tetragonal Zr4CAs4 (I4/mmm), under biaxial strain of -3.6% in the (001) plane / GGA-PBE / energy relative to the unstrained cell 28.12 meV/atom / mean in-plane stress, positive in tension -4.983 GPa
rhombohedral PtNi4Si10 (R-3m) / GGA-PBE / calculated band gap 0.00 eV
L12 Fe3Pt (Pm-3m), at 12 GPa / r²SCAN (remark: doubtful) / net moment 2.26 μB per atom [measured: Fe3Pt (Cu3Au (L1_2) type, ordered, Pm-3m) at ambient pressure: saturation moment per atom 2.2 μB (extrapolated to 0 K, magnetization)]
tetragonal BaSrTi2O6 (P4mm) / RPBE / volume 13.3 Å³ per atom
KLaHf2O6 (Fm-3m) / r²SCAN / calculated band gap 3.13 eV
CoPdNi2 (C2/m), +1% uniaxial strain along [100] / EAM (force field) / energy relative to the unstrained cell 0.700 meV/atom / uniaxial stress, positive in tension 1.839 GPa
orthorhombic NbW3S8 (Pmm2), under biaxial strain of -0.5% in the (010) plane / vdW-DF-C09 (remark: doubtful) / density of states within about 0.4 eV of the Fermi level 0.231 states/eV per atom
ZrSSe, ultrathin sheet / HSE06@PBE (remark: doubtful) / ionization potential 6.35 eV
orthorhombic CsCuO2 (Cmcm) / LDA (remark: doubtful) / mean electron mass 4.82 electron masses
Pb3Si5C4Ge4 (Pm) / GGA-PBEsol / lattice constant a 5.600 Å / lattice constant b 3.168 Å / lattice constant c 15.72 Å / density 6.555 g/cm³ / mean distance to the nearest neighbour 2.134 Å / β of the conventional cell 91.02 °
tetragonal GeBiSbSe4 (I-4m2) / LDA / volume 25.7 Å³ per atom
cubic PbHfO3 (Pm-3m), initial space group: Pm-3m / GGA-PBE / volume 14.5 Å³ per atom [measured: PbHfO3 (Pbam): volume 13.97 Å³/atom (diffraction)]
rhombohedral ordered Mg0.2Zn0.8O (R3m), under biaxial strain of +0.5% in the (0001) plane / PBEsol0 / calculated band gap 3.30 eV [measured: Mg0.2Zn0.8O (wurtzite, P63mc): band gap 3.58 eV (film, 300 K, UV-Vis transmittance and reflectance)]
orthorhombic HfSnSi2O8 (Immm) / GGA-PBE / mean electron mass 0.32 electron masses
orthorhombic ordered Hf0.25Zr0.75O2 (Amm2) / GGA-PBE / volume 11.5 Å³ per atom
rhombohedral B5P3As2 (R3m), under biaxial strain of +3% in the (0001) plane / LDA / calculated band gap 1.02 eV
orthorhombic TaWMo2Si8 (Cmm2), pressure: 6 GPa / GGA-PBE / volume 13.5 Å³ per atom
monoclinic NbCr2RuCN (Pm), under biaxial strain of +1% in the (001) plane / SevenNet-0 (machine-learned potential) (remark: doubtful: it relaxed to a cell whose proportions differ from the given one's by over 8%) / energy relative to the unstrained cell 1.499 meV/atom / mean in-plane stress, positive in tension 1.919 GPa
trigonal ordered In0.5Ga0.5N (P3m1), under biaxial strain of -1.5% in the (11-20) plane / GGA-PBEsol / energy relative to the unstrained cell 5.625 meV/atom / mean in-plane stress, positive in tension -4.351 GPa
nantokite (CuCl), +2% [001] uniaxial strain / PBE+D4 / energy relative to the unstrained cell 0.310 meV/atom / uniaxial stress, positive in tension 0.250 GPa
WSeS, sheet / LAK / hole mass (harmonic mean over directions) 0.422 m_e
Al (Fm-3m), +2% biaxial strain in the (001) plane / r²SCAN / volume 16.3 Å³ per atom [measured: unstrained Al (Fm-3m): volume 16.41 Å³/atom (diffraction)]
orthorhombic FePt2Ni (Pmmm) / r²SCAN / density of states within about 0.2 eV of the Fermi level 0.827 states/eV per atom / mean Fermi velocity 3.544 10⁵ m/s / spin polarisation near the Fermi level -63.15 % / largest spin moment on one atom 3.449 μB
tetragonal PbSnSeTe (P4/mmm), under biaxial strain of -1.5% in the (001) plane / GGA-PBEsol / energy relative to the unstrained cell 6.326 meV/atom / mean in-plane stress, positive in tension -2.287 GPa